LiCaCrF6 (P-31c): calculated and measured properties

Lattice constant a. Calculations give 5.182 Å with PBE+U and 5.084 Å with DFT (PBEsol). Experiment gives 5.095 Å (LiCaAlF6 type) and 5.09 Å (powder X-ray diffraction).

Lattice constant c. Calculations give 9.762 Å with DFT (PBEsol) and 9.895 Å with PBE+U. Measurements give 9.72 Å (LiCaAlF6 type).